{"formula": "PtBi2", "sg": "P31m", "lab value": "PtBi2 (Pa-3): volume = 25.09 Å³/atom (diffraction)", "xc": "r2SCAN+D4", "volume [Å³ per atom]": 26.2}
{"formula": "CaHfN2", "sg": "R-3m", "case": "carriers: holes", "xc": "HSE06 with spin-orbit coupling where it matters, at 300 K", "density-of-states mass of the holes in HSE06 [mₑ]": 0.47}